[r2SCAN+rVV10] orthorhombic boron thiophosphate in I222: calculated band gap = 2.24 eV [lab value: BPS4 (alloy, Ibam): band gap 3.3 eV (UV-vis-NIR spectroscopy)]
[r2SCAN+rVV10] orthorhombic K₂CuP in Cmcm: calculated band gap = 1.29 eV
[HSE06] rhombohedral NaAlS₂ in R3̄m: calculated band gap = 3.56 eV
[HSE06] CsAgMg2Te3 in P42/mmc: calculated band gap = 1.63 eV
[r2SCAN] orthorhombic YSbO₃ in Pnma: calculated band gap = 2.78 eV
[HSE06] orthorhombic La₂GeI₂ in Pmmn: calculated band gap = 0.29 eV
[an optimally tuned hybrid] Al2Si4O11 in P1: calculated band gap = 10.10 eV
[PBE] triclinic Cs₂Al₂S₃Br₂ in P1̄: calculated band gap = 3.34 eV
[HSE06] tetragonal yttrium oxybromide in P4/nmm: calculated band gap = 5.78 eV
[HSE06] tetragonal Na₂BaSb₂ in I4/mmm: calculated band gap = 0.00 eV
[r2SCAN+rVV10] Ra2IBr3 in Pmn21: calculated band gap = 4.45 eV
[HSE06] Cs3Ag2SnAs3 in P-62m: calculated band gap = 0.39 eV
[HSE06] cubic LiAcTl₂ in Fm3̄m: calculated band gap = 0.00 eV
[HSE06] hexagonal KCaBi in P6̄2m: calculated band gap = 0.57 eV
[r2SCAN] orthorhombic Cu₃Ru₄O₁₂ in Cmmm: calculated band gap = 0.15 eV
[DD-r2SCANH with spin-orbit coupling] monoclinic Na₂CdSe₂ in P2₁/m: calculated band gap = 2.74 eV
[r2SCAN] rhombohedral Ba₃Ho₄O₉ in R32 (remark: 4f levels left out): calculated band gap = 3.84 eV
[DD-r2SCANH with spin-orbit coupling] rhombohedral SrNiF₆ in R3̄m: calculated band gap = 5.95 eV
[HSE06] orthorhombic CsCu₂Br₃ in Cmcm: calculated band gap = 3.08 eV [lab value: optical gap 3.89 eV (powder, photoluminescence excitation peak at room temperature)]
[HSE06] triclinic CsInSn₂Se₆ in P1: calculated band gap = 2.27 eV [lab value: CsInSn2Se6 (trigonal): band gap 1.78 eV]
[HSE06] rhombohedral LiMo₂S₄F in R3m: calculated band gap = 1.46 eV
[r2SCAN] hexagonal In₂AlN₃ in P6₃mc: calculated band gap = 0.83 eV
[PBE0] tetragonal zirconium silicate in I4₁/amd: calculated band gap = 7.27 eV [lab value: band gap 7.1 eV (estimate from synchrotron-excited luminescence spectra)]
[HSE06] hexagonal YFeI in P6₃/mmc: calculated band gap = 0.00 eV